[r²SCAN] Sn6Mn6Lu (space group P6/mmm, No. 191): shear modulus = 50 GPa, Young's modulus (Y) = 119 GPa
[r2SCANh] TcSn8Pt7S8 (space group P1, No. 1): magnetization M = 0.0 μB/atom
[r²SCAN] Zn16Pr2Li (space group R3m, No. 160): D_calc = 7.27 g/cm^3, energy relative to competing phases = 1 meV/atom, total density of states (TDOS) at EF = 0.31 per eV per atom
[BEEF-vdW] NbTaS4 (space group Pm, No. 6), compare: mixture: BEEF-vdW formation energy = -1.041 eV atom⁻¹, formation energy uncertainty from the BEEF-vdW ensemble = 0.106 eV atom⁻¹, spread of ΔE = E − E(competing-phase mixture) = 6 meV/atom, fraction of the ensemble in which it is lower in energy than the mixture of competing phases = 71 %
[r²SCAN] TiMgN2 (0001) surface (space group R-3m, No. 166) (remark: may be polar): γ_surf = 4.2 J m-2
[r2SCANh] HfSn7O40S8 (space group P-1, No. 2): ΔHf = -1.6 eV atom⁻¹
[HSE] Ca2AlO3Br (space group P4/nmm): calculated minimum direct band gap = 6.21 eV, calculated Eg (with SOC) = 5.65 eV, D_calc = 3.60 g/cm^3, energy relative to competing phases = 28 meV/atom
[HSE] α-MoZnO4: calculated band gap Eg = 5.1 eV [measured: optical gap 3.96 eV (roughly, as the cut-off of a 2 mm thickness, at an unstated temperature, by optical transmission, on a single crystal)]
[r2SCAN+rVV10] Ni2Te4Br (space group R-3m, No. 166): bulk modulus = 54 GPa
[rev-vdW-DF2] ZnPtSr2 (space group R3m, No. 160): ΔHf = -0.6 eV atom⁻¹
[r²SCAN] NaCl-type HfC (100) surface: work function = 4.1 eV [measured: work function 3.26 eV (single crystal, (100) face, cold field emission tip, from FN slope and energy distribution, field emission FN plot)]
[r²SCAN] Bi2Sr2S5 (space group Pnma, No. 62): D_calc = 5.17 g/cm^3, energy relative to competing phases = 51 meV/atom, cohesive energy Ec = 3.84 eV atom⁻¹